Simulation summary

orthorhombic Ba2CaF6 (No. 71) was studied in DFT-HSE06, where its computed smallest direct gap equals 8.698 eV.
Sr2InSbO6 (P21/c) was studied in DFT-HSE06, where its computed widest gap near the Fermi level equals 3.557 eV and its computed gap between filled and empty levels equals 3.557 eV. In the lab, Sr2InSbO6 (P21/c) shows a band gap of 4.2 eV (powder, diffuse reflectance).
Within HISS, Pb substituting for Ga (site 2 of 2) in MnGa2O4 (I-4) (1 in 10) is found to have a computed widest gap near the Fermi level of 1.912 eV, a computed gap between filled and empty levels of 1.583 eV, a net spin moment of the cell of 24 μB and a largest spin moment on one atom of 4.297 μB.
Within PET-OMat-S (machine-learned potential), the (110) monoclinic Sc6As2S surface (No. 12) (14.1 Å film) is found to have a surface energy of 1.26 J/m².
monoclinic NiCu2Sn2Sb2 (No. 8) was studied in PBEsol+DMFT, where its largest lasting moment of a d shell in the paramagnet equals 0.037 μB, its largest instantaneous moment of a d shell equals 0.949 μB and its mass enhancement of the quasiparticles equals 1.074.
Within DFT-PBEsol, the (11-20) hexagonal WMo2Ru3 surface (No. 187) (4.1 Å film) is found to have a work function of 4.19 eV.
Within DFT-PBEsol, tetragonal FeCo5Zn2 (No. 139) is found to have a volume of 11.1 Å³ per atom.
orthorhombic Mg5Zn2In (No. 69) was studied in DFT-r2SCAN, where its lattice constant a equals 10.08 Å, its lattice constant b equals 10.08 Å and its lattice constant c equals 13.04 Å.
Mg3Y3Pt2Al (P31m) was studied in rSCAN, where its density of states within about 0.4 eV of the Fermi level equals 0.666 states/eV per atom.
Within PET-MAD-S 1.6+D3(BJ) (machine-learned potential), rhombohedral Cs3Ag3As2 (No. 166) is found to have a shear modulus (Hill average) of 7.99 GPa, a Young's modulus (Hill average) of 21.41 GPa, an elastic constant C11 of 34.47 GPa, an elastic constant C12 of 13.81 GPa, an elastic constant C13 of 15.68 GPa and an elastic constant C33 of 42.64 GPa.
B incorporated on the N sublattice (B_N) (next to 6 V) in rhombohedral Ti2V2CN3 (No. 166) (1 in 12) was studied in DFT-HSE06, where its density of states within about 0.4 eV of the Fermi level equals 0.306 states/eV per atom.
Within DFT-HSE06, W incorporated on the Se sublattice (W_Se) in β-indium monoselenide (1 in 16) is found to have a computed gap between filled and empty levels of 0.000 eV, a net spin moment of the cell of 2 μB and a largest spin moment on one atom of 1.512 μB.
Within DFT-HSE06, the (001) monoclinic Ta2WGe3Si3 surface (No. 5) (13.2 Å film) is found to have a density of states within about 0.2 eV of the Fermi level of 0.363 states/eV per atom.
Within vdW-DF2, a neutral Se-on-S antisite defect (Se_S) (site 1 of 2) in monoclinic Pb6S2SeTe3 (No. 5) (36-atom cell, from the pure elements) (remark: doubtful: it includes the strain energy of another functional's geometry) is found to have a formation energy of 0.44 eV.
the (101) tetragonal Pt3Cu4 surface (No. 139) (8.2 Å film) was studied in r2SCAN+SOC (remark: doubtful: it includes the strain energy of another functional's geometry), where its surface energy equals 2.01 J/m².
Within DFT-HSE06, Zr incorporated on the Ta sublattice (Zr_Ta) in triclinic Cr2Ta2C3 (No. 2) (1 in 10) is found to have a density of states within about 0.4 eV of the Fermi level of 0.262 states/eV per atom.
Within r2SCAN+rVV10, As incorporated on the Al sublattice (As_Al) in zinc aluminate spinel (1 in 16) is found to have a substitution energy of 7.48 eV.
the (110) orthorhombic CaZnIn4 surface (No. 63) (8.6 Å film) was studied in DFT (LDA) (remark: doubtful: it includes the strain energy of another functional's geometry), where its surface energy equals 0.84 J/m².
Within PBEsol+DMFT, the (110) tetragonal Zr2FeIn surface (No. 123) (4.4 Å film) is found to have a computed band gap of 0.00 eV.
The (10-10) surface of LaIrSn (P-62m) (19.3 Å film) was studied in DFT-HSE06, where its density of states within about 0.2 eV of the Fermi level equals 0.606 states/eV per atom.
Co incorporated on the Ga sublattice (Co_Ga) (4-fold site) in orthorhombic Ca2Ga2O5 (No. 46) (25% Co) was studied in evGW0@r2SCAN, where its computed widest gap near the Fermi level equals 3.785 eV and its computed gap between filled and empty levels equals 3.785 eV.
The (110) surface of Co4Pt5Cu (P4/mmm) (7.6 Å film) was studied in DFT-HSE06, where its computed band gap equals 0.00 eV.
Within DFT (LDA), the (100) surface of Co7Cu (Imm2) (3.7 Å film) is found to have a work function of 4.27 eV.
Within DFT-r2SCAN, orthorhombic Fe12GaGe3 (No. 44) is found to have a density of states within about 0.4 eV of the Fermi level of 0.550 states/eV per atom, a spin polarisation near the Fermi level of -26.05 % and a largest spin moment on one atom of 2.529 μB.